Calculations on Au3 Hg2 (space group C2/m) with GGA-PBEsol yield a DOS within ~0.2 eV of E_F of 0.275 states/eV per atom.

Calculations on Hg2 Se2 Te1 Zn1 (space group Immm) with GGA-PBEsol yield a ΔE_f of -0.1 eV per atom.

With GGA-PBEsol, we obtain for WMoO6 (space group Imma) (+1.8% shear strain between [010] and [001]) a calculated VBM–CBM gap of 0.2 eV.

Calculations on Hf1 O6 V2 (space group C222) ((100)-plane biaxial strain: -1%) with GGA-PBE yield a mean atomic volume of 21 Å^3/atom.

With GGA-PBEsol, we obtain for Be4 Cd1 S1 Se4 (space group Imm2) (remark: doubtful) an electron band mass of 0.40 m_0.

Calculations on Co1 Ni1 Pd2 (space group Cmmm) with PET-OMat-S (machine-learned potential) (remark: without LO-TO splitting) yield a highest-frequency Γ mode without LO–TO splitting of 254 cm-1.

Calculations on Al8 Cu2 Pt1 Rh1 (space group C222) with GGA-PBE yield a mean atomic volume of 15 Å^3/atom.

With GGA-PBEsol, we obtain for Al2 Bi2 Ga3 Sb3 (space group R3m) (+2% biaxial strain in (0001), no Poisson relaxation) an average nearest-neighbor distance of 2.704 Å, a minimum distance from Ga to its nearest neighbors of 2.671 Å and a distance from Ga to its farthest first-shell neighbor of 2.756 Å.

Calculations on Cd1 Mg1 O6 Zn4 (space group P3m1) with MACE-MPA-0 (machine-learned potential) yield a bulk modulus B of 115 GPa.

With DFT-LDA, we obtain for Cd2AsCl (space group R-3m) a ΔE_f of -0.4 eV per atom.

Calculations on Cd2 Cl3 P3 Ti2 (space group C2/m) (pressure: 3 GPa) with PBE+D3(BJ) yield a unit cell dimension a of 16.62 Å, a unit-cell parameter b of 3.522 Å, a unit-cell parameter c of 6.552 Å, a D_calc of 4.538 g/cm³, an average nearest-neighbor distance of 2.466 Å and a minimum distance from P to its nearest neighbors of 2.362 Å.

With DFT-LDA, we obtain for TiVSi4 (space group F222) a D_calc of 4.535 g/cm³, an average nearest-neighbor distance of 2.472 Å, a unit cell dimension a of 4.628 Å, a unit-cell parameter b of 7.999 Å, a unit-cell parameter c of 8.354 Å and an average nearest-neighbor distance at the 10-coordinate V site of 2.597 Å.

With r²SCAN, we obtain for ScTaO4 (space group P-4m2) a ΔE_f of -3.3 eV per atom.

Calculations on TiPdZn2 (space group Fm-3m) with GGA-PBEsol yield a mean atomic volume of 14 Å^3/atom.

Calculations on NiC6 (space group P6/mmm) with r2SCAN+rVV10 yield a mean atomic volume of 8 Å^3/atom.

With HSE06@PBE, we obtain for Br1 Cl1 Li6 O2 (space group P4/mmm) ((001)-plane biaxial strain: -1%) a calculated VBM–CBM gap of 6.1 eV.

With optB88-vdW, we obtain for Mo3 S3 Te5 W1 (space group Cm) (+1.2% shear deformation between [010] and [001]) a calculated minimum direct band gap of 0.711 eV.

Calculations on Hf2 S6 Zr1 (space group C2/m) ((001)-plane biaxial strain: -0.5%) with PET-OMAD-S+D3(BJ) (machine-learned potential) yield a mean atomic volume of 20 Å^3/atom.

Calculations on Au3 S1 Se3 Ta1 (space group R3m) with GGA-PBE yield a bulk modulus B of 31 GPa.

With rigid-ion Morse (force field), we obtain for O3 Sn1 Zn1 (space group R3c) ((0001)-plane biaxial strain: -3.6%) an E(ε) − E(0) of 31.92 meV atom⁻¹ and a mean in-plane normal stress in the tension-positive convention of -13.48 GPa.

With GGA-PBE, we obtain for Ag7 In1 O4 (space group P2/m) a mean atomic volume of 19 Å^3/atom.

Calculations on Ge3 N8 Si2 Zr1 (space group Pm) with GGA-PBE yield a D_calc of 4.432 g/cm³, an average nearest-neighbor distance of 1.816 Å, a unit cell dimension a of 8.115 Å, a unit-cell parameter b of 3.100 Å, a unit-cell parameter c of 8.129 Å and a lattice angle β of the conventional cell of 119.0 °.

Calculations on Cd1 O6 Si2 Zn1 (space group R3) ((0001)-plane biaxial strain: +1.5%) with PET-OMat-S (machine-learned potential) yield a mean atomic volume of 11 Å^3/atom.

With PBE+U, we obtain for Co1 F6 Rb1 Rh1 (space group Imma) a ΔE_f of -2.4 eV per atom.

With GGA-PBEsol, we obtain for α-Ti (space group P6_3/mmc) a DOS within ~0.2 eV of E_F of 1.066 states/eV per atom, an average v_F of 2.748 10⁵ m/s, a G_VRH of 45.26 GPa, an isotropic Young's modulus in the Voigt–Reuss–Hill (VRH) scheme of 120.5 GPa, an elastic constant C11 of 180.0 GPa and an elastic constant C12 of 92.88 GPa. Experiment gives it a shear modulus of 44.7 GPa (298 K, ultrasonic sound velocities), a Young's modulus of 106 GPa (99.8-99.9% pure), a C11 of 160 GPa (single crystal) and a C12 of 92 GPa (α, hexagonal close-packed, single crystal, 298 K, adiabatic).

Calculations on 2H-SiC (from an initial WZ structure) with PET-OMAD-S (machine-learned potential) yield a relative energy E_rel (reference: R3m structure) of 4.56 meV atom⁻¹.

With r2SCAN+rVV10, we obtain for Ag1 Au3 O2 (space group R-3m) (remark: without LO-TO splitting) a highest-frequency Γ mode without LO–TO splitting of 576 cm-1.

Calculations on tetragonal perovskite BaTiO3 ((110)-plane biaxial strain: +1.2%) with PET-OMAD-S (machine-learned potential) yield a mean atomic volume of 13 Å^3/atom. Experiment gives unstrained BaTiO3 (P4mm) a volume of 12.86 Å³/atom (diffraction).

With GGA-PBE, we obtain for Au6 K1 Rb1 S4 (space group Cm) (uniaxial [001] strain of -0.75%) an electron band mass of 0.37 m_0.

With MACE-MPA-0+D3(BJ) (machine-learned potential), we obtain for O4 Sb1 Ta1 (space group Cmmm) a bulk modulus B of 158 GPa.

Calculations on Hf1 Mn1 Nb2 O8 (space group P2) with r²SCAN yield a total magnetic moment per atom of 0.0 μ_B/atom.

Calculations on Nb1 O6 Pb2 Sc1 (space group Amm2) (uniaxial [100] strain of +1%) with GGA-PBEsol (remark: doubtful) yield an electron band mass of 0.96 m_0.